Calculated properties

Within DFT (PBE), rhombohedral BaYbPBr (R3m) is found to have a volume per atom of 32 Å³ per atom.
monoclinic ordered In<sub>0.8</sub>Ga<sub>0.2</sub>As<sub>0.4</sub>Sb<sub>0.6</sub> (Cm) was studied in r2SCAN meta-GGA, where its volume per atom equals 31 Å³ per atom.
rhombohedral GaS (R-3m) was studied in PBE+D3(BJ), where its volume per atom equals 22 Å³ per atom. In the lab, GaS (P63/mmc) shows a volume of 21.57 Å³/atom (diffraction).
orthorhombic ordered AlP<sub>0.75</sub>As<sub>0.25</sub> (Amm2) was studied in GFN1-xTB (tight binding), where its volume per atom equals 21 Å³ per atom.
In2AlGaO6 (Pm) was studied in r2SCAN meta-GGA, where its volume per atom equals 11 Å³ per atom.
monoclinic Si<sub>2</sub>GeO<sub>6</sub> (C2) was studied in rigid-ion Morse (force field), where its volume per atom equals 14 Å³ per atom.
monoclinic ordered SnPtS<sub>1.5</sub>Se<sub>1.5</sub>Te (Pm) was studied in MACE-MPA-0 (machine-learned potential) (remark: doubtful: it relaxed to a cell whose proportions differ from the given one's by over 8%), where its volume per atom equals 26 Å³ per atom.
tetragonal LaCo<sub>2</sub>Ge<sub>2</sub> (I4/mmm) was studied in DFT (PBE), where its volume per atom equals 17 Å³ per atom.
AlGa5As6 (Cm) was studied in DFT (PBE), where its volume per atom equals 24 Å³ per atom.
Within DFT (PBEsol), cubic SrCaOsH<sub>6</sub> (F-43m) is found to have a volume per atom of 11 Å³ per atom.
Within rVV10, monoclinic SnGeS<sub>3</sub> (P2<sub>1</sub>/c) is found to have a volume per atom of 25 Å³ per atom. When it is measured, the volume is 24.47 Å³/atom (diffraction).
monoclinic CdMgZnO<sub>3</sub> (Cm) was studied in RPBE, where its volume per atom equals 14 Å³ per atom.
orthorhombic CoCu<sub>3</sub> (Cmcm) was studied in DFT (PBEsol), where its volume per atom equals 11 Å³ per atom.
Within MACE-MPA-0 (machine-learned potential), MgGeO3 (C2/m) is found to have a volume per atom of 11 Å³ per atom. In experiments on MgGeO3 (C2/c), the volume is 10.88 Å³/atom (293 K, diffraction).
marcasite-type FeSe<sub>2</sub> (Pnnm) was studied in PET-OMat-S (machine-learned potential), where its volume per atom equals 17 Å³ per atom. As measured, it has a volume of 16.52 Å³/atom (198 K, diffraction).
cubic NaZnH<sub>3</sub> (Pm-3m) was studied in r2SCAN meta-GGA, where its volume per atom equals 10 Å³ per atom.